DFT results

gallium(II) selenide, 2D sheet, both in-plane lattice constants changed by +1.5% / vdW-DF2 (remark: without LO-TO splitting) / highest zone-center phonon 273 cm⁻¹
tetragonal BaTiO3 (space group P4mm), at 4 GPa / PBEsol+U (remark: doubtful; without LO-TO splitting) / highest zone-center phonon 496 cm⁻¹; vs measured: BaTiO3 (tetragonal perovskite, P4mm) at ambient pressure: highest zone-centre phonon = 520 cm⁻¹ (powder, 300 K, Raman spectroscopy)
6H-ZnS (space group P63mc) / GGA-PBE (remark: without LO-TO splitting) / highest zone-center phonon 327 cm⁻¹; vs measured: ZnS (F-43m): highest zone-centre phonon = 277 cm⁻¹ (Raman scattering at room temperature)
Ga4P2AsSb (space group Cm) / GFN1-xTB (tight binding) (remark: without LO-TO splitting) / highest zone-center phonon 315 cm⁻¹
Al<sub>2</sub>Ga (space group I4/mmm), at 5 gigapascals / GGA-PBE (remark: without LO-TO splitting) / highest zone-center phonon 307 cm⁻¹
half-Heusler HfPdSn (space group F-43m) / GGA-PBE (remark: without LO-TO splitting) / highest zone-center phonon 182 cm⁻¹
rocksalt lithium fluoride / LDA (remark: without LO-TO splitting) / highest zone-center phonon 345 cm⁻¹; vs measured: highest zone-centre phonon = 305.2 cm⁻¹
ordered Cd<sub>0.5</sub>Hg<sub>0.5</sub>S (space group R3m) / GGA-PBE (remark: without LO-TO splitting) / highest zone-center phonon 275 cm⁻¹
ZrGa2-type Al<sub>2</sub>Ti, -1.2% biaxial strain parallel to (001) / GGA-PBE (remark: without LO-TO splitting) / highest zone-center phonon 356 cm⁻¹
AlBiO<sub>6</sub>Sc<sub>2</sub> (space group R3) / GGA-PBE (remark: without LO-TO splitting) / highest zone-center phonon 630 cm⁻¹
CdO<sub>3</sub>Zn<sub>2</sub> (space group I-4m2), (001)-plane biaxial strain: +1.5%, cell clamped out of plane / GGA-PBEsol (remark: without LO-TO splitting) / highest zone-center phonon 488 cm⁻¹
ZrHfO4 (space group P-4m2), -1% biaxial strain in the (001) plane / PET-OMat-S (machine-learned potential) (remark: without LO-TO splitting) / highest zone-center phonon 661 cm⁻¹